{"formula": "BiSbS3", "sg": "Pnma", "xc": "HSE06+D3", "calculated minimum direct band gap [eV]": 1.62, "ρ [g/cm^3]": 6.09, "energy relative to competing phases [meV atom⁻¹]": 2}
{"formula": "Y3GeS2", "sg": "Immm", "xc": "r2SCAN meta-GGA", "⟨ε2^inter⟩ (λ = 800–2500 nm)": 4.2, "volume-normalized absorption cross-section of a small spherical particle in water, averaged over λ = 700–1350 nm [μm² per μm³]": 15.3, "volume-normalized absorption cross-section of a small spherical particle in water, averaged over λ = 400–700 nm [μm² per μm³]": 15.4}
{"formula": "CaSn4Te5", "sg": "I4/m", "case": "temperature: 300", "xc": "r2SCAN+rVV10", "maximum directional lattice thermal conductivity at room temperature from the Boltzmann transport equation with r2SCAN [W/m-K]": 1.78, "average lattice thermal conductivity κL at room temperature without isotope scattering (Boltzmann transport equation, r2SCAN) [W/m-K]": 1.39, "four-phonon contribution to the total scattering rate of heat-carrying phonons at room temperature (BTE, r2SCAN) [%]": 27.8, "Λ at κ_cum/κL = 0.5 (r2SCAN phonon BTE, 300 K) [nm]": 3.9, "r2SCAN phonon thermal conductivity in the a direction at room temperature from Boltzmann transport theory [W/m-K]": 1.18, "κL along b at room temperature (r2SCAN, phonon BTE) [W/m-K]": 1.18}
{"formula": "kesterite Cu2ZnSiS4", "sg": "I-4", "measured": "Cu2ZnSiS4 (Pmn21): volume 18.26 Å³/atom (296 K, diffraction)", "xc": "HSE06 hybrid DFT", "cell volume per atom [A^3/atom]": 18.3}
{"formula": "Na4CaBi2", "sg": "P2_1/m", "xc": "HSE06+D3", "formation energy per atom [eV atom⁻¹]": -0.62}
{"formula": "Ca4Al5O10(AsO4)", "sg": "Cm", "xc": "r2SCAN meta-GGA", "calculated band gap Eg [eV]": 4.20}
{"formula": "AlIrSe3", "sg": "R-3", "xc": "r2SCAN+rVV10", "bulk modulus [GPa]": 109}
{"formula": "Mg2SeS", "sg": "P-4m2", "xc": "ensemble Monte Carlo (on r2SCAN's valleys corrected by HSE06)", "drift velocity of electrons in an electric field of 100 kV/cm [10⁷ cm/s]": 1.36}